DFT results

[PBEsol] AISe (R-3m, no. 166), Zn_{In} center, 14.3% Zn: length of lattice vector a = 3.915 angstrom, unit cell dimension c = 19.26 angstrom, mean dopant–neighbour distance over the 6 closest atoms = 2.681 angstrom, volumetric strain based on volume per atom = -1.706 %
[PBEsol] Ce3 Rh2 (R-3, no. 148): length of lattice vector a = 8.558 angstrom, unit cell dimension c = 15.92 angstrom, density = 9.265 g cm⁻³, average nearest-neighbor distance = 2.756 angstrom, minimum interatomic distance = 2.725 angstrom
[r²SCAN] Hf4CoBi2 (I4/mcm): length of lattice vector a = 11.02 angstrom, unit cell dimension c = 5.155 angstrom, density = 12.64 g cm⁻³, average nearest-neighbor distance = 2.758 angstrom, minimum interatomic distance = 2.577 angstrom
[r²SCAN] AgAl3As2Se2 (P-4m2), Sn substituting for As, 1 in 8: length of lattice vector a = 3.998 angstrom, unit cell dimension c = 12.11 angstrom, mean dopant–neighbour distance over the 4 closest atoms = 2.609 angstrom, volumetric strain based on volume per atom = 1.655 %
[PBEsol] tetragonal ZnV2O4 (remark: not the ground state): length of lattice vector a = 5.886 angstrom, unit cell dimension c = 8.323 angstrom; vs experimental value: a = 5.953, c = 8.374 Å (1.8 K, neutron powder diffraction)
[r²SCAN] C1 Ge5 Si4 (Imm2, no. 44): length of lattice vector a = 3.760 angstrom, lattice parameter b = 3.802 angstrom, unit cell dimension c = 26.85 angstrom
[r²SCAN] L12 Pt3Ag (Pm-3m, no. 221), Zr_{Ag} center, 1 in 8: length of lattice vector a = 3.976 angstrom, mean dopant–neighbour distance over the 12 closest atoms = 2.805 angstrom, volumetric strain based on volume per atom = 0.660 %
[r²SCAN] Al1 Au1 Ti1 (F-43m, no. 216), Hg_{Al} center, 1 in 8: length of lattice vector a = 6.097 angstrom, mean dopant–neighbour distance over the 4 closest atoms = 2.746 angstrom, volumetric strain based on volume per atom = 1.446 %
[r²SCAN] Pd12 W1 (Im-3, no. 204): length of lattice vector a = 7.386 angstrom, density = 12.04 g cm⁻³, average nearest-neighbor distance = 2.643 angstrom, minimum interatomic distance = 2.643 angstrom
[r²SCAN] Hf8C3N2 (C2/m), B substituting for C (site 2 of 2), 1 in 6: length of lattice vector a = 11.26 angstrom, lattice parameter b = 6.503 angstrom, unit cell dimension c = 5.655 angstrom, mean dopant–neighbour distance over the 6 closest atoms = 2.287 angstrom, volumetric strain based on volume per atom = 0.906 %
[r²SCAN] Zr2VFe3 (R-3m), Mo substituting for Zr, 1 in 8 (remark: doubtful): length of lattice vector a = 5.066 angstrom, unit cell dimension c = 12.23 angstrom, mean dopant–neighbour distance over the 16 closest atoms = 2.959 angstrom, volumetric strain based on volume per atom = -1.718 %
[r²SCAN] dimagnesium silicate (P-3m1, no. 164), Co_{Si} center, 1 in 6: length of lattice vector a = 5.947 angstrom, unit cell dimension c = 4.806 angstrom, mean dopant–neighbour distance over the 4 closest atoms = 1.798 angstrom, volumetric strain based on volume per atom = 0.858 %
[r²SCAN] AgAlTe2 (I-42d): length of lattice vector a = 6.378 angstrom, unit cell dimension c = 12.09 angstrom; vs experimental value: a = 6.309, c = 11.85 Å (chalcopyrite, 298 K)
[r²SCAN] Hf2 Mg2 Ti1 (I4/mmm, no. 139): length of lattice vector a = 3.021 angstrom, unit cell dimension c = 23.26 angstrom, density = 7.093 g cm⁻³, average nearest-neighbor distance = 2.997 angstrom, minimum interatomic distance = 2.980 angstrom
[r²SCAN] Mo1 Ta1 W6 (Cmmm, no. 65): length of lattice vector a = 6.359 angstrom, lattice parameter b = 8.996 angstrom, unit cell dimension c = 4.497 angstrom
[r²SCAN] Al2 N7 Sc2 Y3 (R-3m, no. 166), Lu_{Y} center (site 2 of 2), 1 in 9: length of lattice vector a = 3.227 angstrom, mean dopant–neighbour distance over the 6 closest atoms = 2.327 angstrom, volumetric strain based on volume per atom = -0.540 %
[PBEsol] trimanganese dinitride (I4/mmm, no. 139): length of lattice vector a = 2.813 angstrom, unit cell dimension c = 11.57 angstrom; vs experimental value: a = 2.974, c = 12.126 Å (tetragonal)
[r²SCAN] Cu1 Ga1 Hg2 Te4 (I-4, no. 82), Mg_{Cu} center, 1 in 5: length of lattice vector a = 6.377 angstrom, unit cell dimension c = 12.51 angstrom, mean dopant–neighbour distance over the 4 closest atoms = 2.785 angstrom, volumetric strain based on volume per atom = 2.218 %
[r²SCAN+rVV10] Mo2 S8 W1 Zr1 (P3m1, no. 156): length of lattice vector a = 3.264 angstrom, unit cell dimension c = 24.81 angstrom
[PBEsol] Sc4Ni2GaGe4 (C2/m): length of lattice vector a = 14.42 angstrom, lattice parameter b = 3.971 angstrom, unit cell dimension c = 6.594 angstrom, density = 6.072 g cm⁻³, average nearest-neighbor distance = 2.517 angstrom, angle between the a and c axes of the conventional cell = 107.7 °
[r²SCAN] Fe2 Mo1 V5 (I4/mmm, no. 139), Co_{Fe} center, 25% Co (remark: doubtful): length of lattice vector a = 5.901 angstrom, unit cell dimension c = 5.977 angstrom, volumetric strain based on volume per atom = 3.536 %
[r²SCAN] Fe3 Ni2 Pt1 (P4/mmm, no. 123): length of lattice vector a = 2.618 angstrom, unit cell dimension c = 10.66 angstrom, density = 10.91 g cm⁻³, average nearest-neighbor distance = 2.526 angstrom, minimum interatomic distance = 2.502 angstrom
[r²SCAN] Ir2 La2 O7 (Fd-3m, no. 227), S_{O} center (next to 4 La), 1 in 28: length of lattice vector a = 10.60 angstrom, mean dopant–neighbour distance over the 4 closest atoms = 2.594 angstrom, volumetric strain based on volume per atom = 3.153 %
[PBEsol] Sc2 Te1 (C2/m, no. 12): length of lattice vector a = 15.00 angstrom, lattice parameter b = 3.893 angstrom, unit cell dimension c = 10.46 angstrom, density = 4.738 g cm⁻³, average nearest-neighbor distance = 2.924 angstrom, angle between the a and c axes of the conventional cell = 93.03 °